According to DD-PBE0, zincblende beryllium selenide (biaxial ε$_{∥}$ = -2%, (111) plane) has a calculated E$_{gap}$ of 3.44 eV. When unstrained BeSe (F-43m) is measured, the band gap is 4.2 eV.
According to DFT-HSE06, Ir$_{2}$BC (P$\bar{6}$m2) has a calculated E$_{gap}$ of 0.00 eV.
According to revTPSS, La$_{2}$Hf$_{2}$O$_{5}$Se$_{2}$ (I4/mmm) (biaxial ε$_{∥}$ = +0.75%, (001) plane) has a calculated E$_{gap}$ of 1.95 eV.
According to DD-r²SCANH, beta-tellurium dioxide (Pbca) (uniaxial [001] strain of +0.8%) has a calculated E$_{gap}$ of 4.11 eV. Experiment gives unstrained TeO2 (Pbca) an optical gap of 3.7 eV (optical absorption).